DFT results

Zn2HgCdS4 (space group P-42m, No. 111) | SOGGA | cell volume per atom: 21.8 Å^3/atom
L12 Pt3Zr, -1.5% biaxial strain in the (001) plane | MACE-MPA-0 (machine-learned potential) | cell volume per atom: 16.4 Å^3/atom [observed: unstrained Pt3Zr (Pm-3m): volume = 15.88 Å³/atom (diffraction)]
Cd4ZnBeTe6 (space group Cm, No. 8) | DFT-r2SCAN | cell volume per atom: 31.6 Å^3/atom
Ga4In3PAs6 (space group Cm, No. 8) | DFT-HSE06 | cell volume per atom: 24.8 Å^3/atom
Cr2SiMoC4 (space group P3m1) | DFT-PBEsol | cell volume per atom: 11.0 Å^3/atom
ordered ScTe1.75Se0.25 (space group P1, No. 1) | PET-OMat-S (machine-learned potential) | cell volume per atom: 30.4 Å^3/atom
TiGaSi (space group Cmcm), +2.4% biaxial strain in the (001) plane | DFT-PBEsol | cell volume per atom: 15.1 Å^3/atom
VAg3Se4 (space group P-43m, No. 215) | AM05 | cell volume per atom: 28.0 Å^3/atom
Ga4BAs5 (space group R3m, No. 160), -0.5% uniaxial strain along [11-20] | PBE0 | cell volume per atom: 20.9 Å^3/atom
cubic perovskite SrFeO3 (space group Pm-3m) | LDA+U | cell volume per atom: 10.9 Å^3/atom
Pd2Nb (space group C2/m, No. 12) | DFT-r2SCAN | cell volume per atom: 15.6 Å^3/atom
SnIn2ZnP4 (space group I-42m, No. 121) | PBEsol+D3(BJ) | cell volume per atom: 23.2 Å^3/atom
In2MgSe4 (space group P-42m, No. 111) | MS2 | cell volume per atom: 28.4 Å^3/atom
AuAgBa2O4 (space group C2/m, No. 12) | DFT-HSE06 | cell volume per atom: 17.8 Å^3/atom
B2NP (space group P-4m2, No. 115), +1.5% biaxial strain in the (110) plane | mBEEF | cell volume per atom: 8.7 Å^3/atom
CuIr2Y2 (space group Immm, No. 71), -1.5% uniaxial strain along [010] | DFT-PBEsol | cell volume per atom: 19.0 Å^3/atom